Calculated properties

According to r2SCAN, SrPd₂As₂ (I4/mmm, No. 139) (+3% (001) biaxial strain) has a strain normal to the (001) plane of -2.932 %.
At the PBE0 level, Na₂Mn₂AsSb (P4mm, No. 99) (remark: doubtful: the step to a band edge, which was taken from another method's bands, may not hold here) shows a computed band gap of 1.9 eV.
According to r2SCAN, MnGe₃SSe₃ (R3m, No. 160) (remark: doubtful) has an electron effective mass of 0.16 electron masses.
According to r2SCAN, V₅CN₄ (R-3m, No. 166) (+2% (11-20) biaxial strain) has a lattice constant c of 36.32 Å, a density of 6.012 g/cm³, a mean distance to the nearest neighbour of 2.050 Å, a shortest distance from N to its first shell of neighbours of 2.054 Å, a longest distance from N to its first shell of neighbours of 2.185 Å and a strain normal to the (11-20) plane of -1.349 %.
According to MACE-MPA-0 (machine-learned potential), SmY (P6₃/mmc, No. 194) (remark: not the ground state) has a lowest optical phonon at the zone centre (negative if imaginary) of 48.62 cm⁻¹.
At the SevenNet-l3i5 (machine-learned potential) level, LaTi2SbO6 (Cm) (at 8 GPa) shows a volume of 12 Å³ per atom.
According to LDA, Sn₂SiC (P-6m2, No. 187) has a formation energy of 1.5 eV per atom.
At the HSE06@PBE level, a 2D form of Sn₃Se₄S₂ (in-plane uniaxial ε = +2%, ⊥ shortest lattice translation) shows a computed band gap of 1.7 eV.
According to MACE-MPA-0 (machine-learned potential), GdPd₃B (Pm-3m, No. 221) has a formation energy of -0.6 eV per atom.
At the rev-vdW-DF2 level, FeNbTe₄ (P2/m, No. 10) (pressurized to 3 GPa) shows a lattice constant a of 6.125 Å, a lattice constant b of 3.655 Å, a lattice constant c of 6.307 Å, a density of 7.754 g/cm³, a mean distance to the nearest neighbour of 2.627 Å and a mean distance from the Te site to its 3 nearest neighbours of 2.680 Å.
According to rVV10, HfS₂ (I4₁/amd, No. 141) (remark: doubtful: it includes the strain energy of another functional's geometry) has an energy relative to the P42/nmc structure of -129.4 meV/atom.
At the PET-OMat-S (machine-learned potential) level, GaBP₂ (P-4m2, No. 115) shows an elastic constant C44 of 92.24 GPa.
According to PET-OMat-S (machine-learned potential), Pt₂VSi (P2₁/m, No. 11) has a shear modulus (Hill average) of 41.63 GPa and a Young's modulus (Hill average) of 113.6 GPa.
According to PBE+U, Ba₂Cu₂CrO₅ (Immm, No. 71) has a lattice constant a of 3.775 Å, a lattice constant b of 4.038 Å and a lattice constant c of 19.04 Å.
According to PBE, Lu₂Co₂In (P4/mbm, No. 127) has a magnetic moment of 0.2 μB per atom.
According to PBE, CrFeAs₂ (P-3m1, No. 164) (+0.5% (0001) biaxial strain) has a volume of 15 Å³ per atom.
At the PBEsol level, WMoSe6 (P4/mmm) (at 4 GPa) shows a volume of 28 Å³ per atom.
At the LDA level, Mn₂FeCo (Pmm2, No. 25) (+2% strain along the [001] axis, no transverse cell relaxation) (remark: doubtful) shows a density of states within about 0.2 eV of the Fermi level of 1.188 states/eV per atom and a mean Fermi velocity of 2.675 10⁵ m/s.
According to GW (G0W0@PBE), LiH (Fm-3m, No. 225) (+1.5% strain applied along the [110] axis) has a computed smallest direct gap of 4.820 eV.
According to non-SCC DFTB (tight binding), SiO₂ (P6₅22, No. 179) (+0.75% strain applied along the [0001] axis) has a volume of 17 Å³ per atom. When unstrained SiO2 (P3221) is measured, the volume is 12.55 Å³/atom (diffraction).
According to AM05, CaF2-type NiSi₂ has a volume of 13 Å³ per atom. Experiment gives it a volume of 13.17 Å³/atom (diffraction).
At the LDA (VWN) level, ordered Si₀.₅Sn₀.₅ (Pm-3m, No. 221) shows a density of states within about 0.2 eV of the Fermi level of 0.538 states/eV per atom and a mean Fermi velocity of 14.27 10⁵ m/s.
At the SCAN level, ordered Ge₀.₂₅Si₀.₇₅ (R3m, No. 160) shows a computed band gap of 0.7 eV.
According to WC, InBNAs (R3m, No. 160) has a density of states within about 0.2 eV of the Fermi level of 0.031 states/eV per atom.